Calculated properties

PET-OMAD-S (machine-learned potential) run on LuCdSn2 in P4/nmm (remark: without LO-TO splitting) finished: highest optical phonon frequency at Γ = 144 cm⁻¹
PET-OMat-S (machine-learned potential) run on CoNi3 in P4/nmm finished: E_form = 0.00 eV/atom
LDA+SOC run on COTe in R3m, rhombohedral finished: cell volume per atom = 23.4 Å³ per atom
r2SCAN meta-GGA run on SiO₂ in P2₁/c, monoclinic, -1.5% biaxial strain in the (100) plane finished: lowest zone-centre optic mode frequency (negative when imaginary) = 26.89 cm⁻¹
HSE06 hybrid DFT run on V₃ZnN₂ in P6₃/mmc, hexagonal finished: electronic density of states near the Fermi level (within about 0.4 eV) = 0.381 states/eV per atom
HISS run on Hf₂MnPt₉ in P4/mmm, tetragonal finished: electronic density of states near the Fermi level (within about 0.4 eV) = 0.288 states/eV per atom, spin polarization near the Fermi level = -19.03 %, highest spin moment of any atom = 4.508 Bohr magnetons
HSE06 hybrid DFT run on Sc₂NiCu₂ in I4/mmm, tetragonal finished: E_form = -0.35 eV/atom
HSE06 hybrid DFT run on MgZnAg4Si2S8 in Amm2 (remark: doubtful: it includes the strain energy of another functional's geometry) finished: E_form = -0.66 eV/atom
HSE06 hybrid DFT run on ScIn₂BN₄ in R3m, rhombohedral finished: cell volume per atom = 12.9 Å³ per atom
DFT (PBEsol) run on ordered Mg₀.₇₅Zn₀.₂₅O in Pmmm, orthorhombic, -1% biaxial strain in the (100) plane finished: lowest zone-centre optic mode frequency (negative when imaginary) = 155.2 cm⁻¹, average high-frequency dielectric constant = 3.604, static refractive index n(0) averaged over directions = 1.898
revTPSS run on In₃GaAs₂Sb₂ in Amm2, orthorhombic finished: calculated bandgap energy = 0.00 eV
OFR2 run on Hf in Pm3̄n, cubic finished: electronic density of states near the Fermi level (within about 0.2 eV) = 2.343 states/eV per atom
r2SCAN+D3(BJ) run on HfBr₂Cl in Amm2, orthorhombic finished: E_form = -1.82 eV/atom
MACE-MPA-0 (machine-learned potential) run on Ca₄RuO₆ in R3̄c, rhombohedral, -0.8% uniaxial strain along [0001] finished: cell volume per atom = 13.1 Å³ per atom
B1WC run on C₂H₅O₃Re in P2₁/c, monoclinic finished: calculated direct band gap = 5.137 eV
r2SCAN meta-GGA run on MgMn3Te4 in P-43m (remark: not the ground state) finished: net magnetization = 1.88 μB/atom
DFT (PBEsol) run on HfSiO₄ in Cmmm, orthorhombic, +2.4% biaxial strain in the (010) plane finished: cell volume per atom = 10.6 Å³ per atom; vs measured: unstrained HfSiO4 (I41/amd): volume = 10.73 Å³/atom (diffraction)
r2SCAN meta-GGA run on RhAlCu₂ in Pmm2, orthorhombic, -3% biaxial strain in the (001) plane finished: unit-cell edge length a = 2.649 Å, unit-cell parameter b = 7.969 Å, c-axis lattice parameter = 4.720 Å, calculated density = 8.566 g/cm3, average nearest-neighbour interatomic distance = 2.476 Å, shortest center-to-vertex distance in the Rh coordination polyhedron = 2.503 Å
DFT-LDA run on Hf2PdSi2 in P4/mbm (remark: doubtful: it includes the strain energy of another functional's geometry) finished: E_form = -0.93 eV/atom
PET-MAD-S 1.6+D3(BJ) (machine-learned potential) run on CClN in I4mm, tetragonal finished: lowest zone-centre optic mode frequency (negative when imaginary) = 119.2 cm⁻¹
r2SCAN meta-GGA run on chalcopyrite CdGeP2 in I-42d, +2.4% biaxial strain in the (110) plane finished: median optical transition energy = 3.888 eV, strain energy = 11.18 meV/atom, half-trace of the in-plane stress tensor (compression negative) = 3.312 GPa
PBEsol+DMFT run on CuFeS₂ in I4̄, tetragonal, +1.5% uniaxial strain along [001] finished: highest long-lived on-site d-electron moment in the paramagnetic (PM) phase = 2.300 Bohr magnetons, maximum equal-time d-shell moment = 2.711 Bohr magnetons
DFT (PBEsol) run on HfTa₂Co₃Zn₆ in Cmm2, orthorhombic finished: cell volume per atom = 13.9 Å³ per atom
Stillinger-Weber (force field) run on Cd₂Hg₂S₂SeTe in Amm2, orthorhombic finished: cell volume per atom = 27.7 Å³ per atom